sodium aluminum germanide (NaAlGe) (P4/nmm) / DFT-PBE / average volume per atom 21.8 Å3/atom [expt.: volume = 21.46 Å³/atom (diffraction)]
Tl4SeS3 (Fmm2) / DFT-PBEsol / average volume per atom 25.9 Å3/atom
K4Na4AsPCl2 (Pm) / PET-OMat-S (machine-learned potential) / average volume per atom 31.0 Å3/atom
K2HCl (R-3m) / PET-OMAD-S (machine-learned potential) / average volume per atom 26.6 Å3/atom
Fe5Co2Ni3 (P2/m) / DFT-PBEsol / average volume per atom 10.8 Å3/atom
yttrium scandium nitride (YSc5N6) (P2/m) / DFT-PBEsol / average volume per atom 11.7 Å3/atom
ordered ZrSi0.5Ge0.5 (Pmn21) / DFT-PBEsol / average volume per atom 17.8 Å3/atom
Hf3ZrTi2C3N3 (P31m) / PET-OMAD-S (machine-learned potential) / average volume per atom 11.2 Å3/atom